Simulation summary

Crystal & Space group & System & Functional & Remark & Computed energy gap [eV] & observed \\
\hline
InSb-IV & Cmcm & -1.2% uniaxial strain along [001] & DFT-r2SCAN & doubtful: it relaxed to a cell whose proportions differ from the given one's by over 8% & 0.0 & unstrained InSb (sphalerite, F-43m): band gap 0.18 eV (at Γ) \\
CdPbSnTe$_{3}$ & Imm2 & - & DFT-HSE06 & - & 0.0 & - \\
Ba$_{3}$MgO$_{4}$ & Pm$\bar{3}$m & - & LC-ωPBE & - & 6.8 & - \\
MgZn2O3 & P3m1 & at 5 GPa & DFT-HSE06 & - & 3.1 & MgZn2O3 (alloy, P63mc): band gap 3.99 eV (film, optical transmission) \\
MgCd3SeTe3 & Pmm2 & +2% uniaxial strain along [010], other dimensions held & DFT-PBEsol & - & 0.8 & - \\
Co$_{6}$Ge$_{2}$Si & P$\bar{6}$2m & - & DFT-r2SCAN & - & 0.0 & - \\
HfInTiZn & P4mm & biaxial ε$_{∥}$ = +2.4%, (001) plane & DFT (LDA) & - & 0.0 & - \\
MgS$_{6}$Zn$_{5}$ & C2/m & - & DFT-HSE06 & - & 1.3 & - \\
FeNi$_{6}$Sb & Cmmm & - & DFT-HSE06 & - & 0.0 & - \\
SrZrF$_{6}$ (strontium hexafluorozirconate) & Cmme & lattice fixed to that of BaZrF$_{6}$ & DD-RSH-CAM & - & 12.5 & - \\
GePd$_{3}$ & Pm$\bar{3}$m & - & HISS & - & 0.0 & - \\
IrTi$_{4}$ & I4/m & - & SOGGA & - & 0.0 & - \\
Cu$_{3}$Ta & P$\bar{6}$m2 & - & DFT-PBEsol & - & 0.0 & - \\
tulameenite (CuFePt$_{2}$) & - & - & DFT-r2SCAN & - & 0.0 & - \\
MoN2F4 & P-1 & at 4 GPa & N12-SX & - & 1.9 & - \\
Ag$_{3}$KSe$_{4}$Zr & P$\bar{4}$3m & +1.6% [110] uniaxial strain, lateral dimensions fixed & HISS & - & 2.4 & - \\